Calculated properties

| Compound | Space group | Case | lab value | Functional | Remark | Result |
|---|---|---|---|---|---|---|
| tetragonal CHN | - | - | - | optB86b-vdW | - | volume 13 Å³ per atom |
| GeHfO$_{3}$ | Pm$\bar{3}$m | - | - | DFT-HSE06 | - | volume 14 Å³ per atom |
| Nb$_{5}$Ni$_{2}$ | I4/mmm | in the unit cell of Nb$_{5}$Pd$_{2}$ | - | DFT-r2SCAN | - | bulk modulus 138 GPa |
| Eu$_{2}$H$_{3}$I | P$\bar{3}$m1 | - | - | DFT-HSE06 | - | largest spin moment on one atom 6.830 μB |
| CuAgCdGeSe$_{2}$Te$_{2}$ | P1 | - | - | DFT-r2SCAN | - | volume 27 Å³ per atom |
| TaW3 | Immm | - | - | LAK | doubtful: it includes the strain energy of another functional's geometry | energy of formation -0.1 eV per atom |
| Cu$_{3}$VS$_{4}$ | I$\bar{4}$2m | - | Cu3VS4 (P-43m): volume = 19.59 Å³/atom (diffraction) | PET-OMAD-S (machine-learned potential) | - | volume 17 Å³ per atom |
| krypton | Fm$\bar{3}$m | +1% biaxial strain parallel to (111) | - | rVV10 | - | volume 43 Å³ per atom |
| MoCr2AlC2 | P63/mmc | - | - | DFT-PBEsol | - | lowest optical phonon at the zone centre (negative if imaginary) 56.57 cm⁻¹ |
| ZnGaAlSe2TeS | P1 | - | - | optB88-vdW | doubtful: it includes the strain energy of another functional's geometry | energy of formation -0.7 eV per atom |
| MnP-type palladium monosilicide | Pnma | - | band gap = 0 eV (B31, a metal, no gap) | HSE12s | - | calculated band gap 0.0 eV |
| Ca2Ni4AgAs3 | P-4m2 | - | - | r2SCAN+rVV10 | - | density of states within about 0.2 eV of the Fermi level 0.510 states/eV per atom |
| RaAg$_{2}$SiS$_{4}$ | I222 | under +3.6% shear between [010] and [001] | - | DFT-HSE06 | - | calculated smallest direct gap 2.732 eV; hole mass (harmonic mean over directions) 0.511 m_e; energy relative to the unstrained cell 1.429 meV/atom; shear stress 0.668 GPa |
| MoRu2Ni | P4/mmm | -0.8% uniaxial strain along [100] | - | OFR2 | - | density of states within about 0.2 eV of the Fermi level 0.674 states/eV per atom; mean Fermi velocity 4.534 10⁵ m/s |
| La4Pt2Pd2As3P | C2 | -1% biaxial strain in the (001) plane | - | DFT-r2SCAN | - | lattice constant a 8.610 Å; lattice constant b 14.91 Å; lattice constant c 9.247 Å; density 8.941 g/cm³; mean distance to the nearest neighbour 2.688 Å; shortest distance from As to its first shell of neighbours 2.502 Å |
| Ni$_{5}$AlSe$_{2}$ | I4/mmm | +2.25% biaxial strain parallel to (001) | - | rev-vdW-DF2 | - | density of states within about 0.2 eV of the Fermi level 0.607 states/eV per atom; energy relative to the unstrained cell 5.912 meV/atom; mean in-plane stress, positive in tension 2.829 GPa |
| Zr$_{3}$GeN | Cmcm | - | - | DFT-PBEsol | - | elastic Debye temperature 473.8 K |
| Na$_{2}$Al$_{2}$As$_{3}$ | P2$_{1}$/c | +1.2% biaxial strain parallel to (010) | - | DFT-HSE06 | - | longest distance from Al to its first shell of neighbours 2.577 Å; strain normal to the (010) plane -0.525 % |
| Mn$_{2}$Fe$_{3}$Pt$_{2}$Co | Pmm2 | - | - | SevenNet-l3i5 (machine-learned potential) | - | energy of formation -0.1 eV per atom |
| Bi$_{2}$Si$_{2}$O$_{7}$ | C2/m | -0.5% biaxial strain parallel to (001) | - | DFT-HSE06 | - | lattice constant a 7.033 Å; lattice constant b 9.301 Å; lattice constant c 4.743 Å; density 6.375 g/cm³; mean distance to the nearest neighbour 1.749 Å; shortest distance from Si to its first shell of neighbours 1.624 Å |
| MoMn$_{3}$Te$_{4}$ | P$\bar{4}$3m | - | - | DFT-r2SCAN | doubtful | energy of formation -0.3 eV per atom |
| NaCu2InTiSe4 | P-42m | on the lattice of Cu2AgInTiSe4 | - | AK13 | doubtful | mean electron mass 3.04 electron masses |
| Be2HgSSe2 | Cmc21 | - | - | DFT-HSE06 | - | volume 19 Å³ per atom |
| MnW$_{5}$ | Cmmm | spins antiparallel between neighbouring (010) planes | - | DFT-PBEsol | - | volume 15 Å³ per atom |